Calculated properties

CaMgH4 [I4_1md] was studied in PBEsol (remark: doubtful), where its mean electron mass equals 0.60 m_e.

The (110) surface of NaSi2N3 [Cmc21] (4.8 Å film) was studied in LDA, where its electron affinity equals 1.7 eV.

The (100) facet of Mn2FeSn [Ama2] (6.4 Å thick layer) was studied in PBE, where its mean distance to the nearest neighbour equals 2.562 Å, its distance between the film's outermost nuclei equals 4.982 Å and its shortest distance between two atoms equals 2.447 Å.

Co4SiGe3 [R3] was studied in r2SCAN, where its bulk modulus equals 190 GPa.

The (11-20) surface of Ga2AlP3 [P3m1] (5.7 Å film) was studied in WC (remark: doubtful: it includes the strain energy of another functional's geometry), where its surface energy equals 1.0 J/m2.

dicopper tin trisulfide (Cu2SnS3) [Cc] was studied in PBEsol, where its lattice constant a equals 6.605 Å, its lattice constant b equals 11.44 Å, its lattice constant c equals 6.631 Å, its density equals 4.817 g/cm³, its mean distance to the nearest neighbour equals 2.299 Å and its β of the conventional cell equals 109.7 °. In experiments on Cu2SnS3 (Cc), a = 6.66, b = 11.54, c = 6.66 Å (powder, XRD, on the paper's own axes) and the density is 4.708 g/cm³ (monoclinic, X-ray density).

Within PBE, the (10-10) facet of MgZn2-type YRe2 (14.1 Å thick layer) is found to have a work function of 3.2 eV.

The (100) facet of LaIrGe3 [I4mm] (8.9 Å thick layer) was studied in rev-vdW-DF2, where its density of states within about 0.2 eV of the Fermi level equals 0.474 states/eV per atom.